Within r2SCAN, Ga3Al2BP6 in P3m1 is found to have a theoretical band gap of 1.04 eV.

Within r2SCAN+SOC, RbLaSSe in R3m is found to have a theoretical band gap of 2.66 eV.

SrBrI in P4/nmm was studied in GW (G₀W₀@HSE06), where its theoretical band gap equals 5.97 eV. In experiments on SrBrI (Pnma), the optical gap is 5.7 eV (78 K).

Hg3CdSe2Te2 in R3m was studied in LDA, where its theoretical band gap equals 0.00 eV.

Within HSE06, α-NaFeO2-type SrHfN2 in R-3m (under biaxial strain of +1% in the (0001) plane) is found to have a theoretical band gap of 1.02 eV.

NaLi2As in R3m was studied in HSE06, where its theoretical band gap equals 0.95 eV.

BaCa2Zn2 in Cmmm was studied in r2SCAN+SOC, where its theoretical band gap equals 0.00 eV.

V3Al in P4/mmm was studied in BEEF-vdW, where its theoretical band gap equals 0.00 eV. When V3Al (A15, Pm-3n) is measured, the band gap is 0 eV (a metal, no gap).

tetragonal BaO2 in I4/mmm (+1.5% uniaxial strain along [001]) was studied in HSE06, where its theoretical band gap equals 3.80 eV.

AlGaSSe2 in Cc was studied in r2SCAN, where its theoretical band gap equals 2.48 eV.

Within r2SCAN50, MgHg2Be3S6 in Cm is found to have a theoretical band gap of 5.12 eV.

Within optPBE-vdW, TiZr3S5Se3 in P3m1 (remark: doubtful: the gap is so narrow that the bands may be crossed or inverted) is found to have a theoretical band gap of 0.10 eV.

GaAl5N6 in P3m1 (-3% axial strain along [0001] at fixed cross-section) was studied in HSE06, where its theoretical band gap equals 4.19 eV.

NaAg3HfS4 in P-43m (+2.25% shear strain between [001] and [110]) was studied in TASK, where its theoretical band gap equals 2.78 eV.

Within HSE06, dolomite-type SrMgC2O6 (under biaxial strain of +1% in the (0001) plane) is found to have a theoretical band gap of 7.04 eV.

SrMgCu2Si2 in P-3m1 was studied in HSE06, where its theoretical band gap equals 0.00 eV.

Within r2SCAN0, MgCd2O3 in Immm is found to have a theoretical band gap of 2.81 eV.

Within r2SCAN+D3(BJ)-ATM, zinc-blende ZnS is found to have a theoretical band gap of 2.75 eV. In experiments on ZnS (F-43m), the band gap is 3.7 eV (zincblende, 300 K).

RbGaC2O6 in R-3 was studied in HSE06, where its theoretical band gap equals 5.84 eV.

TiRuCuSn in I-4m2 was studied in LDA (VWN), where its theoretical band gap equals 0.00 eV.

Ti3GaN2 in P6_3/mmc was studied in HSE06, where its theoretical band gap equals 0.00 eV.

GaAl2BSb4 in Pm was studied in PBEsol+SOC (remark: doubtful: the gap is so narrow that the bands may be crossed or inverted), where its theoretical band gap equals 0.05 eV.

Within TASK, PtZnSi in P4/nmm is found to have a theoretical band gap of 0.00 eV.

Within rVV10, BeHg3Te4 in I-42m is found to have a theoretical band gap of 0.00 eV.